Mn substituting for Ti (12-fold site) in Ti6Ga2P in P-62m (1 in 18) was studied in HSE, where its substitution energy equals 2.32 eV.
Ru$_{3}$OsP$_{2}$O$_{10}$ in C2/m, No. 12 was studied in GGA-PBEsol, where its volume equals 11.3 Å³/atom.
Sb at the Ge position (6-fold site) in Al$_{6}$Ge$_{5}$ in R$\bar{3}$c, No. 167 (1 in 30) was studied in MACE-MPA-0 (machine-learned potential), where its substitution energy equals 0.04 eV.
Within GGA-PBEsol, AuCu$_{5}$Zn$_{2}$ in Pbam, No. 55 is found to have a density of states within about 0.4 eV of the Fermi level of 0.293 states/eV per atom.
a L21 TiPd$_{2}$Al(110) slab (19.7 Å film) was studied in HSE, where its density of states within about 0.2 eV of the Fermi level equals 0.507 states/eV per atom.
Within HSE, a LiAuC$_{2}$(11$\bar{2}$0) slab in P$\bar{6}$m2, No. 187 (16.9 Å film) is found to have a calculated smallest direct gap of 2.068 eV.
Within r²SCAN, Nb at the Ta position (site 2 of 2) in SrTa$_{4}$O$_{11}$ in P6$_{3}$22, No. 182 (1 in 8) is found to have a calculated widest gap near the Fermi level of 3.827 eV and a calculated gap between filled and empty levels of 3.827 eV.
A neutral Y vacancy in YTaN2O in Pmc21 (40-atom cell) was studied in r²SCAN, where its mean outward shift of the defect site's first shell of neighbours equals 0.192 Å and its largest shift of a host atom equals 0.631 Å.
Within r2SCAN+D3(BJ), Ga$_{2}$Te$_{5}$ (digallium pentatelluride) in C2/m, No. 12 is found to have a bulk modulus of 22 GPa.
a Lu$_{2}$S$_{2}$Te(010) slab in Immm, No. 71 (13.1 Å film) was studied in HSE, where its surface energy equals 0.41 J/m2.
The (110) surface of CuV2O6 in P-1 (9.6 Å film) was studied in GGA-PBEsol, where its mean distance to the nearest neighbour equals 1.712 Å, its distance between the film's outermost nuclei equals 10.35 Å and its shortest distance between two atoms equals 1.586 Å.
Within vdW-DF3-opt1, a neutral vanadium vacancy defect in VB$_{3}$ in C2/m, No. 12 (24-atom cell, V-rich) (remark: doubtful: it includes the strain energy of another functional's geometry) is found to have a defect formation energy of 4.76 eV.
Cd at the In position in MgZrIrIn in F$\bar{4}$3m, No. 216 (1 in 8) was studied in HSE (remark: doubtful: the k-mesh, or the interpolation on it, may be too coarse), where its calculated widest gap near the Fermi level equals 0.959 eV.
A (11-20) film of Rb4BeP2 (about 9 Å thick (on the ordered crystal's own axes), with Mg for the outermost Be) was studied in GGA-PBEsol, where its calculated band gap equals 0.34 eV.
Within LDA, the (10-10) surface of Ca3NiIn3Ge2 in P-62m (18.9 Å film) is found to have a work function of 3.37 eV.
A (001)-oriented surface of Lu$_{2}$Te$_{3}$ (lutetium(III) telluride) in Fddd, No. 70 (12.6 Å film) was studied in r²SCAN, where its electron affinity equals 3.78 eV.
The neutral O self-interstitial in K$_{3}$TiTa$_{2}$O$_{9}$ in P$\bar{3}$m1, No. 164 (30-atom cell) was studied in GGA-PBEsol, where its density of states within about 0.4 eV of the Fermi level equals 0.253 states/eV per atom.
A (010)-oriented surface of AgMnO$_{4}$ (silver permanganate) in P2$_{1}$/c, No. 14 (8.3 Å film) was studied in r2SCAN+rVV10, where its electron affinity equals 5.68 eV.
Within r2SCAN+rVV10, a Co$_{4}$Pt$_{5}$Cu(110) slab in P4/mmm, No. 123 (7.6 Å film) is found to have a density of states within about 0.2 eV of the Fermi level of 0.835 states/eV per atom, a spin polarisation near the Fermi level of -50.16 % and a largest spin moment on one atom of 2.275 μB.
Within vdW-DF, the neutral C self-interstitial in Hf$_{4}$MoC$_{5}$ in R$\bar{3}$m, No. 166 (30-atom cell, from the pure elements) (remark: doubtful: it includes the strain energy of another functional's geometry) is found to have a defect formation energy of 4.89 eV.
Within optPBE-vdW, a neutral Fe vacancy defect (next to 4 Fe, 6 Ni and 2 Pt) in Fe$_{6}$PtNi$_{5}$ in Cmmm, No. 65 (36-atom cell) is found to have a density of states within about 0.4 eV of the Fermi level of 0.877 states/eV per atom, a spin polarisation near the Fermi level of -42.67 %, a net spin moment of the cell of 55.85 μB and a largest spin moment on one atom of 2.758 μB.
Within HSE, BaInVF$_{6}$ in P3m1, No. 156 is found to have a calculated widest gap near the Fermi level of 3.179 eV, a calculated gap between filled and empty levels of 3.179 eV and a largest spin moment on one atom of 1.650 μB.
Rb$_{2}$CuCl$_{2}$Br$_{2}$ in Cmce, No. 64 was studied in GGA-PBEsol, where its lattice constant a equals 16.25 Å, its lattice constant b equals 7.113 Å, its lattice constant c equals 7.113 Å, its density equals 3.757 g/cm³, its mean distance to the nearest neighbour equals 2.638 Å and its shortest distance between two atoms equals 2.268 Å. Experiment gives Rb2CuCl2Br2 (Cmce) a = 16.252, b = 7.242, c = 7.26 Å (diffraction, on the paper's own axes).
Within r2SCAN+SOC, a Sr$_{2}$PtAl(11$\bar{2}$0) slab in R3m, No. 160 (10.8 Å film) is found to have a work function of 2.86 eV.